Computed values

B1WC gives BP in P63/mmc (+1.5% biaxial strain in the (0001) plane, other dimensions held) a calculated band gap of 1.37 eV. Measurements on unstrained BP (sphalerite) find a band gap of 2.1 eV (298 K, approximate). rev-vdW-DF2 predicts that SiSb₂Te₄ in R3̄m (R-3m order with 40% unlike pairs) (remark: doubtful: the gap is so narrow that the bands may be crossed or inverted) has a calculated band gap of 0.09 eV. HSE06 predicts that CuCo₅ in Cmmm (remark: doubtful: the cell isn't fully relaxed) has a calculated band gap of 0.00 eV. r²SCAN gives Sr₂FeIr₄Ge₃ in P4̄m2 (-1.5% uniaxial strain along [110]) a calculated band gap of 0.00 eV. LAK predicts that tetragonal CsO₂ (-1.2% biaxial strain in the (001) plane) has a calculated band gap of 0.00 eV. r2SCAN+rVV10 predicts that Mg₃NiO₄ in Cmmm has a calculated band gap of 2.76 eV. r²SCAN predicts that Nb in Im-3m (+1.8% shear strain between [110] and [001]) has a calculated band gap of 0.00 eV. Experiment gives unstrained Nb (Im-3m) a band gap of 0 eV (a metal, no gap). r2SCAN+rVV10 gives C₈H₁₆N₂O₈S₂ in P1̄ a calculated band gap of 3.67 eV. PBEsol predicts that MnAl in Pm3̄m (spins tetrahedral) has a calculated band gap of 0.00 eV. DSH+SOC gives antifluorite Rb2O in Fm-3m (at 0.5 GPa) a calculated band gap of 4.43 eV. HSE06+D3 gives C₁₀H₃₄N₄Rb₂O₂₂P₄ in P1̄ a calculated band gap of 5.70 eV. vdW-DF2 gives PdSiSe₃ in C2/m (-2% uniaxial strain along [100]) a calculated band gap of 0.92 eV. HSE06 gives TaMoRuCo₄Rh in Amm2 (-1.5% uniaxial strain along [100]) a calculated band gap of 0.00 eV. rev-vdW-DF2 predicts that ordered SbGaS₀.₅Se₂.₅ in P3̄m1 (+1% uniaxial strain along [11-20]) has a calculated band gap of 0.00 eV. PBEsol predicts that V₆CrGe in Pm3̄ (-1.2% uniaxial strain along [001]) has a calculated band gap of 0.00 eV. HSE06 gives MnFeGe in Pmmn (at 4 GPa) a calculated band gap of 0.00 eV. LDA gives Pb₂BiNbO₆ in C2/m a calculated band gap of 1.61 eV. LDA predicts that CrC in Fm3̄m (-3% biaxial strain in the (001) plane) has a calculated band gap of 0.00 eV. B1WC predicts that SnCl₂F in I4/mmm (on the lattice of PbCl2F) has a calculated band gap of 2.70 eV. HSE06 gives BiOF in R3̄m (at 9 GPa) a calculated band gap of 4.10 eV. In the lab, BiOF (P4/nmm) at ambient pressure shows a band gap of 3.64 eV (optical gap). DD-RSH-CAM gives LiCdPS4 in I-4 a calculated band gap of 4.84 eV. B3LYP gives BBr₃ in P6₃/m (at 8 GPa) a calculated band gap of 4.53 eV. r2SCAN+D3(BJ) predicts that ordered SnS₁.₅Te₀.₂₅Se₀.₂₅ in Pm (on the lattice of W4S6TeSe) has a calculated band gap of 0.00 eV. LDA predicts that ordered W₀.₆Mo₀.₄N in Cm has a calculated band gap of 0.00 eV.